Simulation summary

[vdW-DF2] covellite copper(II) sulfide (remark: the same as without the splitting, since it is a metal in vdW-DF2): highest zone-centre mode frequency (LO/TO splitting included) = 376 1/cm
[optB88-vdW] sillenite bismuth silicon oxide: cell length a = 10.179 Å; vs experiment: a = 10.1 Å (cubic, single crystal)
[r²SCAN] AuCu3-type LuPd3: cell length a = 4.055 Å; vs experiment: a = 4.036 Å (diffraction)
[vdW-DF-cx] aluminum oxyhydroxide (Pmn2_1): average volume per atom = 7 Å³ per atom; vs experiment: volume = 7.05 Å³/atom (diffraction)